Computed values

Task: estimate the DFT-PBE result for VCrSe2 (C2/m) (-1% biaxial strain in the (001) plane).
Answer: theoretical band gap 0.00 eV

Task: estimate the DFT-PBEsol result for Cu2CeYSe4 (C2/m).
Answer: largest spin moment on one atom 0.867 μB

Q: What does HSE06@PBE give for Hf3GeO8 (Cmmm, No. 65) (at 9 GPa)?
A: The theoretical band gap is 2.99 eV.

Q: What does PET-OMat-S+D3(BJ) (machine-learned potential) give for pyrite-type RuS2 (initialized in the P1 phase)?
A: The energy relative to the pyrite structure is 0.000 meV/atom.

Task: estimate the DFT-PBEsol result for SnMn3 (I4/mmm, No. 139) (ε_biax = +2.4% in the (001) plane).
Answer: net moment 0.23 μB per atom

Q: What does DFT-PBE give for WNbO4 (Cmmm, No. 65) (ε_biax = +0.8% in the (001) plane) (remark: doubtful: the average over energy may be far from the value at the Fermi level itself, and can even change the other way)?
A: The density of states within about 0.2 eV of the Fermi level is 0.505 states/eV per atom.

Q: What does DFT (r2SCAN) give for HgCdSeTe (P3m1, No. 156)?
A: The volume is 32.3 Å³ per atom.

Q: What does DFT (LDA) give for Zr2CN (R-3m, No. 166)?
A: The density of states within about 0.4 eV of the Fermi level is 0.259 states/eV per atom.

Task: estimate the DFT-PBE result for SnF2 (P41212) (-1.6% uniaxial strain along [100]) (remark: without LO-TO splitting).
Answer: top optical phonon 414 cm⁻¹

Task: estimate the PBE+D3 result for Al2PAs (R3m, No. 160).
Answer: mean electron mass 0.31 electron masses

Task: estimate the DFT-PBE result for pyrite-type SnO2 (Pa-3) (at 8 GPa) (remark: doubtful).
Answer: hole mass (harmonic mean over directions) 2.304 m_e

Task: estimate the DFT (LDA) result for SnFe3 (Fm-3m, No. 225) (remark: doubtful: it includes the strain energy of another functional's geometry).
Answer: energy of formation 0.12 eV per atom

Q: What does GFN1-xTB (tight binding) give for ScIn5N6 (P31m, No. 157) (keeping the In5AlN6 lattice)?
A: The elastic constant C44 is 20.06 GPa, the Poisson's ratio (Hill average) is 0.272, the longitudinal speed of sound in a polycrystal is 3.859 km/s, the transverse speed of sound in a polycrystal is 2.161 km/s and the elastic Debye temperature is 281.4 K.

Task: estimate the MACE-MPA-0+D3(BJ) (machine-learned potential) result for rutile HfO2 (P42/mnm, No. 136) (at 6 GPa).
Answer: volume 12.2 Å³ per atom
When HfO2 (P21/c) at ambient pressure is measured, the volume is 11.53 Å³/atom (diffraction).

Q: What does DFT-PBE give for BaCaTi2O6 (P4mm) (+2% biaxial strain in the (001) plane)?
A: The volume is 13.0 Å³ per atom.

Q: What does DFT-PBE give for Ni2Pd2GeSi3 (Pm, No. 6)?
A: The lattice constant a is 5.482 Å, the lattice constant b is 3.449 Å, the lattice constant c is 5.964 Å, the density is 7.174 g/cm³, the mean distance to the nearest neighbour is 2.359 Å and the β of the conventional cell is 90.44 °.

Q: What does DFT-PBEsol give for Pb2STe (Pmmn, No. 59) (remark: doubtful: the gap is so narrow that the bands may be inverted)?
A: The mean electron mass is 0.13 electron masses.

Task: estimate the SevenNet-l3i5 (machine-learned potential) result for VHfCSi (R3m, No. 160) (remark: doubtful: it relaxed to a cell whose proportions differ from the given one's by over 8%).
Answer: elastic constant C44 87.37 GPa, Poisson's ratio (Hill average) 0.334, longitudinal speed of sound in a polycrystal 5.993 km/s, transverse speed of sound in a polycrystal 2.990 km/s and elastic Debye temperature 419.8 K

Q: What does DFT (r2SCAN) give for cubic double perovskite MoMnSr2O6?
A: The net moment is 0.40 μB per atom.

Task: estimate the DFT-PBE result for Al2Ga2InAs5 (Cm, No. 8) (uniaxially strained by +2% along [010], zero transverse strain).
Answer: mean distance to the nearest neighbour 2.511 Å, shortest distance from As to its first shell of neighbours 2.480 Å and longest distance from As to its first shell of neighbours 2.671 Å

Task: estimate the AM05 result for Pd4Y3 (R-3, No. 148) (under uniaxial strain of +4.5% in the [0001] direction).
Answer: density of states within about 0.4 eV of the Fermi level 0.536 states/eV per atom

Task: estimate the DFT-PBEsol result for Ruddlesden-Popper Sr2SnO4 (I4/mmm) (+0.8% biaxial strain in the (110) plane) (remark: doubtful).
Answer: hole mass (harmonic mean over directions) 1.336 m_e

Q: What does DFT-PBEsol give for NbTa2VS8 (Pmmm, No. 47)?
A: The volume is 19.2 Å³ per atom.

Q: What does GFN1-xTB (tight binding) give for NbTi3O8 (C2/m)?
A: The volume is 9.4 Å³ per atom.

Task: estimate the MACE-MPA-0 (machine-learned potential) result for Cd2SSe (P-4m2, No. 115) (shear strain of +2.4% between the [100] and [001] directions).
Answer: energy relative to the unstrained cell 1.051 meV/atom and shear stress 0.499 GPa

Q: What does MACE-MPA-0 (machine-learned potential) give for PbSrO3 (I4/mcm, No. 140)?
A: The volume is 15.3 Å³ per atom.
As measured, PbSrO3 (Pnma) has a volume of 14.54 Å³/atom (diffraction).

Q: What does revPBE give for MoN (P63/mmc) (-1% biaxial strain in the (0001) plane)?
A: The density of states at the Fermi level is 0.377 states/eV per atom, the energy relative to the unstrained cell is 4.592 meV/atom and the mean in-plane stress, positive in tension is -7.256 GPa.

Task: estimate the DFT-PBEsol result for kappa-Fe3AlC (Pm-3m) (-2.25% biaxial strain in the (110) plane, other dimensions held).
Answer: mean distance to the nearest neighbour 1.973 Å, shortest distance from Fe to its first shell of neighbours 1.815 Å and longest distance from Fe to its first shell of neighbours 1.836 Å

Q: What does SevenNet-0 (machine-learned potential) give for Sc2YLaO6 (P4/mmm, No. 123)?
A: The volume is 13.3 Å³ per atom.

Q: What does PBE+D3(BJ) give for gamma-GaSe (R3m, No. 160) (ε_biax = -1.5% in the (0001) plane) (remark: doubtful)?
A: The static permittivity is 10.1.
In experiments on unstrained GaSe (phase not stated), the static permittivity is 9.8 (in the basal plane, IR measurements).

Q: What does DFT (r2SCAN) give for ZrSiC2 (P63mc, No. 186)?
A: The hole mass (harmonic mean over directions) is 0.268 m_e.

Task: estimate the DFT-PBEsol result for Cd4S2SeTe (R3m, No. 160) (ε_biax = -1% in the (0001) plane).
Answer: energy relative to the unstrained cell 1.694 meV/atom and mean in-plane stress, positive in tension -0.849 GPa